DFT results

1. CsPd2Sb (space group No. 59): DFT-HSE06 calculated VBM–CBM gap 0.00 eV
2. Zn3CoSe4 (space group Pmc21): DFT-HSE06 calculated VBM–CBM gap 2.78 eV
3. ScPdAs (space group No. 216): DFT-r2SCAN calculated VBM–CBM gap 0.56 eV
4. α-NaVO3 (space group C2/c): DFT-HSE06 calculated VBM–CBM gap 4.87 eV; vs experiment: band gap = 3.1 eV (powder, 295 K, diffuse reflectance)
5. YHfAu6 (space group No. 11): DFT-r2SCAN calculated VBM–CBM gap 0.00 eV
6. La2Te2S (space group Cmc21): DFT-HSE06 calculated VBM–CBM gap 1.86 eV
7. Pb2V2O7 (space group No. 12): DFT-HSE06 calculated VBM–CBM gap 3.35 eV
8. ReSbO5 (space group P212121): DFT-r2SCAN calculated VBM–CBM gap 3.17 eV
9. Cs3Pd6In2Sn4 (space group P-3m1): r²SCAN+rVV10 calculated VBM–CBM gap 0.00 eV
10. rhombohedral AlF3: TASK calculated VBM–CBM gap 11.90 eV; vs experiment: band gap = 11.0 eV (approximate value)
11. CuV2O5 (space group No. 1): DFT-HSE06 calculated VBM–CBM gap 1.19 eV
12. AuGe16F31 (space group P1): r²SCAN+D4 calculated VBM–CBM gap 2.82 eV